Simulation summary

compound  symmetry  case  method  remark  result  experiment
rutile VO2  P42/mnm  Ru substituting for V, 25% Ru  DFT-r2SCAN  doubtful  lattice constant a 4.581 Å; lattice constant c 2.831 Å; mean distance from the doped site to its 6 nearest neighbours 1.977 Å; change in volume per atom 1.840 %  -
MgBeSe2  #8  (010) slab, 3.8 Å thick  DFT-HSE06  -  theoretical band gap 4.3 eV  -
SrCuSb  #194  (11-20) slab, 6.7 Å thick  optPBE-vdW  doubtful: it includes the strain energy of another functional's geometry  surface energy 0.9 J/m²  -
MgMnSe2O8  #119  neutral antisite Mg on the Se sublattice (site 2 of 2), relative to the pure elements, supercell of 36 atoms  DFT-HSE06  doubtful: it includes the strain energy of another functional's geometry  defect formation energy 0.8 eV  -
Ba3Ag3AuIn2  #8  -  PET-MAD-S 1.6 (machine-learned potential)  -  shear modulus (Hill average) 14.73 GPa; Young's modulus (Hill average) 38.99 GPa; highest zone-centre vibration of the computed cell 135.8 cm⁻¹; energy of mixing from Ba3Au4In2 and Ba3Ag4In2 in the C2/m structure -6.373 meV/atom; Poisson's ratio (Hill average) 0.324; longitudinal speed of sound in a polycrystal 2.815 km/s  -
ordered GaAs0.6Sb0.4  #119  (100) slab, 8.3 Å thick  HISS  -  electron affinity 3.8 eV  -
FeIr5  #65  neutral vacant Ir site (site 1 of 3), supercell size: 48 atoms  DFT-r2SCAN  -  density of states within about 0.4 eV of the Fermi level 0.939 states/eV per atom; spin polarisation near the Fermi level 0.91 %; net spin moment of the cell 0.359 μB; largest spin moment on one atom 3.255 μB  -
Sb2OSSe  #12  -  r2SCAN+D3(BJ)  -  mean electron mass 0.30 electron masses  -
Cs2CdF4  I4/mmm  -  MS1  -  theoretical band gap 4.6 eV  -
In4AlP2As3  Cm  -  DFT-PBEsol  without LO-TO splitting  top optical phonon 402 cm⁻¹  -
Y3PdAg2  P4/mmm  (110) surface, 5.0 Å film  HSEsol  -  work function 3.1 eV  -
Cu2MnSiS4  #121  -  DFT-PBEsol  -  largest spin moment on one atom 4.065 μB  Cu2MnSiS4 (Pmn21): ordered moment = 4.1 μB (for Mn, 2 K, neutron powder diffraction)
Sc2Hf2N3  P-1  neutral Hf vacancy, 28-atom cell, from the pure elements  DFT-HSE06  doubtful: it includes the strain energy of another functional's geometry  defect formation energy 3.4 eV  -
zinc-blende BeS  F-43m  Sn substituting for Be, 1 in 27  DFT-HSE06  -  substitution energy 5.5 eV  -
CoPtZn2  Fm-3m  (110) surface, 10.4 Å film  DFT-HSE06  -  theoretical band gap 0.0 eV  -
La2NBi  -  thin film exposing the (100) face, around 7 Å in thickness  HISS  doubtful: this k-mesh is coarse for a metal  work function 2.9 eV  -
La6MoO12  #148  -  DFT-PBEsol  -  static permittivity 30  -
MgIn2  #139  Pb on the Mg site, 1 in every 9 substituted  PET-OMat-S (machine-learned potential)  -  substitution energy 0.4 eV  -
Pd3InSn2  Cmcm  (110) surface, 12.2 Å film  r2SCAN+SOC  -  theoretical band gap 0.0 eV  -
BaLaCo2O5  #123  -  HSE03  -  theoretical band gap 0.0 eV  -
Sc2Ti2CBi2  #139  -  DFT-r2SCAN  -  volume 20 Å³ per atom  -
2H-WTe2  -  Sn on the Te site, 1 in every 16 substituted  r2SCAN+rVV10  -  substitution energy 2.4 eV  -
In6Al2Sb3P3As2  #8  -  DFT-r2SCAN  -  density 4.952 g/cm³; mean distance to the nearest neighbour 2.569 Å; lattice constant a 14.93 Å; lattice constant b 8.583 Å; lattice constant c 8.648 Å; β of the conventional cell 125.1 °  -
ordered Hf2.5Ti2.5Ge3  #38  neutral vacant Ge site (site 3 of 4), relative to the pure elements, supercell of 32 atoms  DFT-PBEsol  -  defect formation energy 4.3 eV  -